Computed values

When ordered Sn$_{0.5}$Ge$_{0.5}$Te (space group P4/mmm, tetragonal) is calculated with PBEsol, the volume is 28.5 Å³ per atom.
When CdI2-type Se$_2$Sn is calculated with r²SCAN+rVV10, the volume is 26.3 Å³ per atom. Experiment gives it a volume of 25.73 Å³/atom (diffraction).
When ordered In$_{0.75}$Ga$_{0.25}$As$_{0.5}$Sb$_{0.5}$ (space group Cm, monoclinic) (under biaxial strain of -1.2% in the (010) plane) is calculated with LDA, the volume is 28.7 Å³ per atom.
We ran PBEsol on Cu$_2$O$_4$SnZn (space group P$\bar{3}$m1, trigonal) (under biaxial strain of -1% in the (0001) plane) and found that its volume is 12.8 Å³ per atom.
When Mg2Zn3O5 (space group Cm) (-1% biaxial strain in the (001) plane) is calculated with PBE, the volume is 12.2 Å³ per atom.
We ran PBEsol on AlInGa2Zn2O8 (space group Pm) and found that its volume is 11.0 Å³ per atom.
When Ge$_2$NbTi (space group Amm2, orthorhombic) (under biaxial strain of +0.75% in the (100) plane) is calculated with PBEsol, the volume is 16.3 Å³ per atom.
We ran PBE on CdMg$_5$O$_6$ (space group C2/m, monoclinic) and found that its volume is 10.4 Å³ per atom.
When Ca$_2$Ge$_2$MgSr (space group Pmn2$_1$, orthorhombic) is calculated with PBE, the volume is 29.3 Å³ per atom.
We ran r²SCAN on SZn (space group P6$_3$mc, hexagonal) (under biaxial strain of +0.8% in the (0001) plane) and found that its volume is 19.8 Å³ per atom. In experiments on unstrained SZn (16-layer polytype, P63mc), the volume is 19.78 Å³/atom (diffraction).
We ran PBE on ScBa2BiO6 (space group P4/mmm) and found that its volume is 15.6 Å³ per atom.
When ordered Mg$_{0.5}$Cd$_{0.5}$Al$_{0.5}$Ga$_{1.5}$S$_4$ (space group R3m, rhombohedral) is calculated with LDA, the volume is 19.1 Å³ per atom.
When FeB-type SiTi is calculated with MACE-MPA-0 (machine-learned potential), the volume is 14.7 Å³ per atom.
We ran SevenNet-0 (machine-learned potential) on S$_2$YZr (space group R$\bar{3}$m, rhombohedral) (external pressure of 3 GPa) (remark: doubtful: it relaxed to a cell whose proportions differ from the given one's by over 8%) and found that its volume is 19.0 Å³ per atom.
We ran PBE on SrAg4CaO4 (space group C2) and found that its volume is 18.9 Å³ per atom.
When In3AlN4 (space group P3m1) is calculated with PBE, the volume is 14.7 Å³ per atom.
We ran PBEsol on In$_3$N$_4$Y (space group Pm$\bar{3}$m, cubic) and found that its volume is 13.1 Å³ per atom.
When Al$_5$Cu$_2$IrNi$_2$ (space group Cm, monoclinic) (under biaxial strain of -1% in the (001) plane) is calculated with PBE, the volume is 13.8 Å³ per atom.
When ordered Zr$_{0.5}$Ti$_{0.5}$O$_2$ (space group Pmn2$_1$, orthorhombic) (under biaxial strain of +1% in the (001) plane) is calculated with PBEsol, the volume is 18.8 Å³ per atom.
When ordered WSe$_{0.5}$Te$_{1.5}$ (space group C2/m, monoclinic) is calculated with LDA, the volume is 23.3 Å³ per atom.
We ran MACE-MPA-0 (machine-learned potential) on IrO$_8$Ru$_3$ (space group Cmmm, orthorhombic) (under biaxial strain of -1% in the (010) plane) and found that its volume is 10.9 Å³ per atom.
We ran r²SCAN on NiRu (space group R$\bar{3}$m, rhombohedral) (under biaxial strain of +3% in the (0001) plane) and found that its volume is 12.7 Å³ per atom.
We ran PBE+D3(BJ) on ordered Hf$_{0.5}$Zr$_{0.5}$S$_2$ (space group C2/m, monoclinic) (under biaxial strain of +1% in the (100) plane) and found that its volume is 22.0 Å³ per atom.
We ran vdW-DF-cx on CsAgF3 (space group I4/mcm) (+1.6% biaxial strain in the (001) plane) and found that its volume is 17.7 Å³ per atom. Experiment gives unstrained CsAgF3 (I4/mcm) a volume of 17.94 Å³/atom (diffraction).
When cubic H$_2$Lu (under biaxial strain of -0.75% in the (110) plane) is calculated with PET-OMAD-S (machine-learned potential), the volume is 10.0 Å³ per atom. Experimentally, unstrained H2Lu (Fm-3m) has a volume of 10.62 Å³/atom (diffraction).
We ran Stillinger-Weber (force field) on ordered CdS$_{0.25}$Se$_{0.5}$Te$_{0.25}$ (space group Pm, monoclinic) (under biaxial strain of -1% in the (001) plane) and found that its volume is 28.0 Å³ per atom.
When LaZn2 (space group Imma) (at 4 GPa) is calculated with PBEsol, the volume is 19.5 Å³ per atom. When LaZn2 (Imma) at ambient pressure is measured, the volume is 23.00 Å³/atom (diffraction).
When CdI2-type I$_2$Mg (space group P$\bar{3}$m1, trigonal) is calculated with PBE+D3(BJ), the volume is 33.5 Å³ per atom. As measured, it has a volume of 34.18 Å³/atom (150 K, diffraction).
We ran GFN1-xTB (tight binding) on B1 AsGa and found that its volume is 19.6 Å³ per atom. In the lab, AsGa (F-43m) shows a volume of 22.59 Å³/atom (diffraction).
When MgSnO2 (space group P21/m) (+1% uniaxial strain along [010]) is calculated with MACE-MPA-0 (machine-learned potential), the volume is 16.7 Å³ per atom.
We ran PBEsol on Al$_2$PtRh (space group P4/mmm, tetragonal) (under biaxial strain of -0.75% in the (001) plane) and found that its volume is 13.6 Å³ per atom.
When AsBiGaIn (space group Pmm2, orthorhombic) is calculated with WC, the volume is 30.5 Å³ per atom.